At the PBEsol level, magnesium metavanadate (MgV2O6) (C2/m, no. 12) (-2.4% biaxial strain in the (010) plane) shows a volume of 12.6 Å³/atom. Experimentally, unstrained MgV2O6 (C2/m) has a volume of 11.28 Å³/atom (diffraction).
According to GFN1-xTB (tight binding), Mo3SSe5 (P3m1, no. 156) (remark: doubtful: it relaxed to a cell whose proportions differ from the given one's by over 8%) has a volume of 19.9 Å³/atom.
According to PBEsol, Co3Ir (P-6m2, no. 187) has a volume of 11.6 Å³/atom.
At the optB88-vdW level, AgAuSb (P4/nmm, no. 129) shows a volume of 21.9 Å³/atom.